DFT results

- tin dioxide (I4/m), uniaxial [001] strain of +0.8%: PBE volume 16 Å³ per atom [measured: unstrained SnO2 (P42/mnm): volume 11.91 Å³/atom (diffraction)]
- Ag2CoSn (P4/nmm): PBEsol volume 16 Å³ per atom
- ordered Cd0.875Mg0.125Se (P3m1): PBE volume 30 Å³ per atom
- boron phosphate (P3221), P = 15 GPa: PET-OMat-S+D3(BJ) (machine-learned potential) volume 9 Å³ per atom [measured: BPO4 (P3121) at ambient pressure: volume 9.48 Å³/atom (diffraction)]